First-principles data

We ran HSE06+D3 on double perovskite barium gadolinium niobate (space group I4/m, tetragonal) and found that its ε(0) is 40.0. As measured, Ba2GdNbO6 (I4/m) has a static permittivity of 40 (Hakki-Coleman resonator).
We ran BLYP on BiSbTeSe2 (space group R3m) (remark: it relaxed far from the starting structure) and found that its ε(0) is 84.8. When BiSbTeSe2 (alloy, R-3m) is measured, the static permittivity is 200 (in the basal plane, Drude-Lorentz fit of far-infrared reflectivity).
We ran r2SCAN+D3, with HSE06's ε∞ on rock-salt CoO (space group Fm-3m) (remark: D3 may have made this false) and found that its ε(0) is 14.4. In the lab, it shows a static permittivity of 12.9 (298 K, at 100 Hz to 10 GHz).
We ran PBE+D3 on orthorhombic samarium aluminate and found that its ε(0) is 19.5. In experiments on it, the static permittivity is 20 (perovskite, ceramic, at microwave frequency).
We ran r2SCAN0 on NaCl-type potassium iodide and found that its ε(0) is 5.0. Measurements on it find a static permittivity of 5.1.
When barium manganite (space group P6_3mc, hexagonal) is calculated with revPBE, the ε(0) is 30.5.
We ran DFT-PBE on LaPO4 (space group P21/c) and found that its ε(0) is 13.7. In experiments on it, the static permittivity is 10.4 (polycrystal, microwave resonance).
We ran revPBE on BaNd2ZnO5 (space group I4/mcm, tetragonal) and found that its ε(0) is 36.8. Experimentally, BaNd2ZnO5 (I4/mcm) has a static permittivity of 22.6 (ceramic, at 8.9 GHz).
When alpha-tellurium dioxide (space group P4_12_12, tetragonal) is calculated with BLYP, the ε(0) is 25.2. Experimentally, it has a static permittivity of 23.4 (single crystal, 298 K).
When NaBa4Sb3O12 (space group Im-3m) is calculated with DFT-r2SCAN, the ε(0) is 23.1. Experiment gives NaBa4Sb3O12 (Im-3m) a static permittivity of 14.8 (cubic, at 1 MHz).
When zincochromite (zinc chromite) is calculated with r2SCAN+rVV10, with HSE06's ε∞, the ε(0) is 9.2.
When α-cesium chloride is calculated with BLYP, the ε(0) is 12.7. Experimentally, it has a static permittivity of 7.2 (infrared reflectivity oscillator fit).